{"formula": "Ba2GeTe3", "sg": "P-3m1", "xc": "PET-OMat-S (machine-learned potential)", "enthalpy of formation [eV/atom]": -1.14}
{"formula": "Mn3NbFe2", "sg": "P4/mmm", "xc": "DFT (LDA)", "remark": "doubtful: it relaxed to a cell whose proportions differ from the given one's by over 8%", "enthalpy of formation [eV/atom]": 0.13}
{"formula": "Ni2ZnSi2", "sg": "C2/m", "xc": "DFT-HSE06", "enthalpy of formation [eV/atom]": -0.28}
{"formula": "Lu2HfN2S2", "sg": "I4/mmm", "xc": "rMS-RPBEl", "remark": "doubtful: it includes the strain energy of another functional's geometry", "enthalpy of formation [eV/atom]": -1.51}
{"formula": "SnMoSe4", "sg": "C2/m", "xc": "rVV10", "enthalpy of formation [eV/atom]": -0.29}
{"formula": "Cd2TlAlCl4", "sg": "Cm", "xc": "optB86b-vdW", "remark": "doubtful: it includes the strain energy of another functional's geometry", "enthalpy of formation [eV/atom]": -1.05}
{"formula": "TiTa2Mo", "sg": "F-43m", "xc": "PET-OMat-S (machine-learned potential)", "enthalpy of formation [eV/atom]": 0.00}
{"formula": "MgAg2SiSSe3", "sg": "Cm", "xc": "PET-OMat-S (machine-learned potential)", "enthalpy of formation [eV/atom]": -0.54}
{"formula": "Mn2InN", "sg": "P6_3/mmc", "xc": "DFT-PBEsol", "remark": "not the ground state", "enthalpy of formation [eV/atom]": -0.18}
{"formula": "Ti3TaCo4Si4", "sg": "Pmm2", "xc": "DFT-PBEsol", "enthalpy of formation [eV/atom]": -0.52}
{"formula": "AgAuI4", "sg": "C2/m", "xc": "DFT-r2SCAN", "remark": "doubtful: it includes the strain energy of another functional's geometry", "enthalpy of formation [eV/atom]": -0.28}
{"formula": "HfIr6Ge6", "sg": "P6/mmm", "xc": "DFT (LDA)", "remark": "doubtful: it includes the strain energy of another functional's geometry", "enthalpy of formation [eV/atom]": -0.25}
{"formula": "Nb6Au7", "sg": "R-3m", "xc": "optB86b-vdW", "remark": "doubtful: it includes the strain energy of another functional's geometry", "enthalpy of formation [eV/atom]": 0.11}
{"formula": "MgHgZn3Te5", "sg": "Imm2", "xc": "DFT-HSE06", "enthalpy of formation [eV/atom]": -0.62}
{"formula": "SrPbPBr", "sg": "Pmm2", "xc": "DFT (LDA)", "enthalpy of formation [eV/atom]": -0.81}
{"formula": "ZnAl2SnN4", "sg": "Cm", "xc": "DFT-HSE06", "enthalpy of formation [eV/atom]": -0.68}
{"formula": "Hf2N2BrI", "sg": "Pmm2", "xc": "rev-vdW-DF2", "enthalpy of formation [eV/atom]": -1.81}
{"formula": "Mg6Zr3Sc5", "sg": "Amm2", "case": "Amm2 order with 50% unlike pairs", "xc": "MACE-MPA-0 (machine-learned potential)", "enthalpy of formation [eV/atom]": -0.04}
{"formula": "PbH3Br", "sg": "Cmc2_1", "xc": "MACE-MPA-0+D3(BJ) (machine-learned potential)", "remark": "doubtful: it relaxed to a cell whose proportions differ from the given one's by over 8%", "enthalpy of formation [eV/atom]": 0.03}
{"formula": "Cr3Mo5", "sg": "Im-3m", "xc": "DFT-PBEsol", "enthalpy of formation [eV/atom]": 0.08}
{"formula": "AgSn2InTe4", "sg": "P2/m", "xc": "PET-OMAD-S (machine-learned potential)", "enthalpy of formation [eV/atom]": -0.23}
{"formula": "Al4CO4", "sg": "Cmc2_1", "experiment": "formation enthalpy = -2303 kJ/mol (powder, 298.15 K, vapour pressure measurements)", "xc": "DFT-PBEsol", "enthalpy of formation [eV/atom]": -2.33}
{"formula": "PdAu2CuIn2", "sg": "P3m1", "xc": "PET-OMat-S (machine-learned potential)", "enthalpy of formation [eV/atom]": -0.18}
{"formula": "BaCaSbBr", "sg": "R-3m", "xc": "SevenNet-0 (machine-learned potential)", "enthalpy of formation [eV/atom]": -1.54}
{"formula": "SrMgPt4Sn2", "sg": "R-3m", "xc": "OFR2", "remark": "doubtful: it includes the strain energy of another functional's geometry", "enthalpy of formation [eV/atom]": -0.69}
{"formula": "Ba3SrCu4O8", "sg": "Cm", "xc": "rSCAN", "remark": "doubtful: it includes the strain energy of another functional's geometry", "enthalpy of formation [eV/atom]": -1.88}
{"formula": "KCu3S2", "sg": "R-3m", "xc": "PET-OMAD-S (machine-learned potential)", "enthalpy of formation [eV/atom]": -0.33}
{"formula": "Au4Hg3", "sg": "Immm", "xc": "r²SCAN+SOC", "remark": "doubtful: it includes the strain energy of another functional's geometry", "enthalpy of formation [eV/atom]": 0.07}
{"formula": "Sn2PtTe6", "sg": "P-3m1", "xc": "r²SCAN+rVV10", "enthalpy of formation [eV/atom]": -0.25}
{"formula": "Mo2VS3Se3", "sg": "Cm", "xc": "r²SCAN+D3(BJ)", "remark": "doubtful: it includes the strain energy of another functional's geometry", "enthalpy of formation [eV/atom]": -0.89}
{"formula": "Pd6AuAl2", "sg": "Fmmm", "xc": "DFT-PBEsol", "enthalpy of formation [eV/atom]": -0.56}
{"formula": "Ba2Au6AlTl5", "sg": "Pm", "xc": "OFR2", "remark": "doubtful: it includes the strain energy of another functional's geometry", "enthalpy of formation [eV/atom]": -0.39}